According to N12, the (101) surface of Mg5Pt3 (I4/mcm) (7.0 Å film) has a calculated band-gap energy of 0.00 eV.
According to GGA-PBEsol, a neutral Cd vacancy (V_Cd) in CdOsF6 (R-3, no. 148) (32-atom simulation cell) has a density of states N(E) averaged over approximately EF ± 0.4 eV of 0.292 states/eV per atom, a spin polarisation near the Fermi level of -93.96 % and a cell spin magnetic moment of 10 μB.
According to r²SCAN, Hg2Zn3S4Se (Cm, no. 8) has an average electron effective mass of 0.12 mₑ.
At the HSE level, a (110)-oriented Sc3VRu4 surface (P4/mmm, no. 123) (t_film = 8.8 Å) (remark: doubtful: it includes the strain energy of another functional's geometry) shows a surface energy of 2.27 J/m^2.
At the HSE level, a substitutional B impurity at the Si site (B_Si) (site 2 of 3) in Si7CGe6 (R3, no. 146) (1 out of 14) shows a calculated widest gap in the density of states around EF of 0.866 eV and a calculated energy separation between the highest filled and lowest empty states of 0.000 eV.
At the GGA-PBEsol level, a substitutional Al impurity at the Rh site (Al_Rh) in L12 NbRh3 (4.17% Al-doped) shows a density of states N(E) averaged over approximately EF ± 0.4 eV of 0.596 states/eV per atom.
At the HISS level, a (100) film of KAuBr3 (thickness ≈ 11 Å, indices referred to the ordered cell, I substituted for the outermost Br) shows an IP of 6.17 eV.
According to GGA-PBEsol, a neutral Sr vacancy (V_Sr) in Sr3IrN3 (P63/m, no. 176) (28-atom simulation cell) has a density of states N(E) averaged over approximately EF ± 0.4 eV of 0.646 states/eV per atom.
At the GGA-PBEsol level, a substitutional Ta impurity at the Zr site (Ta_Zr) (next to 12 Mn and 4 Zr) in Zr3Mn8Al (P3m1, no. 156) (1 out of 9) shows a unit-cell edge length a of 4.789 Å, a lattice constant c of 7.943 Å, an average bond length at the dopant site (16 nearest neighbors) of 2.846 Å and a volumetric strain based on volume per atom of -0.724 %.
According to r²SCAN, Cu substituting for Co (site 2 of 3) in NbCo5Al4 (P4/mmm) (1 in 20) has a unit-cell edge length a of 2.795 Å, a lattice constant c of 15.13 Å, an average bond length at the dopant site (13 nearest neighbors) of 2.682 Å and a volumetric strain based on volume per atom of 0.443 %.
According to DFT-LDA, a neutral Hg-on-Mg antisite defect (Hg_Mg) in MgHgZn2Te4 (P3m1, no. 156) (relative to the pure elements, supercell of 32 atoms) has an E_form of 1.36 eV.
At the PET-OMat-S+D3(BJ) (machine-learned potential) level, Mn substituting for Cu in CuInHfSe4 (Imma) (1 in 4) shows an energy of substitution of -0.31 eV.
According to r²SCAN, La2RuRhGe4 (Pm) has a mean atomic volume of 20.5 Å³/atom.
At the DFT-LDA level, a (100)-oriented Cd2HgS2Te surface (I-4m2, no. 119) (t_film = 10.8 Å) (remark: doubtful: it includes the strain energy of another functional's geometry) shows a surface energy of 0.36 J/m^2.
According to GGA-PBEsol, BeHg3TeS3 (Amm2) has an E_form of -0.28 eV per atom.
According to OFR2, a substitutional vanadium impurity at the Ni site (site 2 of 2) in ScSbNi2O6 (R3, no. 146) (1 out of 8) (remark: doubtful: it includes the strain energy of another functional's geometry) has an energy of substitution of -2.26 eV.
According to MACE-MPA-0 (machine-learned potential), Zn substituting for Al (4-fold site) in Y2Cu4GaAl3 (C222) (1 in 9) has an energy of substitution of 0.47 eV.
According to r²SCAN, HfZr2SiC4 (P3m1) has a median optical transition energy of 3.974 eV.
According to MVS, SiSe (Cmc21, no. 36) has a direction-averaged hole mass mh (harmonic mean) of 1.079 mₑ.
According to r²SCAN, a (111)-oriented MnIr3 surface (Pm-3m, no. 221) (t_film = 4.4 Å) has a calculated band-gap energy of 0.00 eV.
According to GGA-PBEsol, a (100) film of HfWSi (roughly 10 angstroms thick) has a calculated band-gap energy of 0.00 eV.
At the MACE-MPA-0 (machine-learned potential) level, MoW5Ir4Ni2 (Cm, no. 8) shows a bulk elastic modulus of 310 GPa.
At the HSE level, the (11-20) surface of Mg4PtSi2 (R-3m) (8.8 Å film) shows a calculated band-gap energy of 0.00 eV.
According to WC, a (10-10) film of TiTaAl (~8 Å thick, outermost Al replaced by In) has a work function φ of 4.13 eV.
At the SG4 level, the (100) surface of CaMg2Cu4 (I4/mmm) (6.6 Å film) (remark: doubtful) shows a density of states N(E) averaged over approximately EF ± 0.2 eV of 0.504 states/eV per atom.
At the r2SCAN+rVV10 level, Sc3CoIn (P63/mmc, no. 194) shows a density of states N(E) averaged over approximately EF ± 0.4 eV of 0.771 states/eV per atom.
At the r²SCAN level, Mg2Sc3Ag (P4/mmm, no. 123) shows a unit-cell edge length a of 3.524 Å and a lattice constant c of 10.66 Å.
Measurements on MgMoO4 (C2/m) find an optical gap of 4.97 eV (the energy at which the edge's Urbach tails converge, from 100 to 500 K, by optical absorption, on a single crystal). At the GGA-PBEsol level, a substitutional Sn impurity at the Mg site (Sn_Mg) in wolframite-type MgMoO4 (P2/c, no. 13) (1 out of 4) shows a calculated widest gap in the density of states around EF of 2.069 eV and a calculated energy separation between the highest filled and lowest empty states of 0.109 eV.
At the r²SCAN level, MnFe4Pt3Ni2 (C2/m, no. 12) shows a density of states N(E) averaged over approximately EF ± 0.4 eV of 0.614 states/eV per atom, a spin polarisation near the Fermi level of -56.02 % and a largest local magnetic moment (spin contribution) of 3.804 μB.
At the r2SCAN+SOC level, a neutral Zn-on-Cd antisite defect (Zn_Cd) in CdZn5S6 (Cm, no. 8) (48-atom simulation cell) shows a calculated widest gap in the density of states around EF of 2.401 eV and a calculated energy separation between the highest filled and lowest empty states of 2.401 eV.
At the r²SCAN level, a neutral As vacancy in VPd5As (P4/mmm) (28-atom cell) shows a mean outward relaxation of the nearest neighbours around the defect of -0.024 Å and a maximum host-atom displacement Δr_max of 0.029 Å.
According to GGA-PBEsol, the (001) surface of Sc4CoSb (C2/c) (12.6 Å film) has a calculated band-gap energy of 0.00 eV.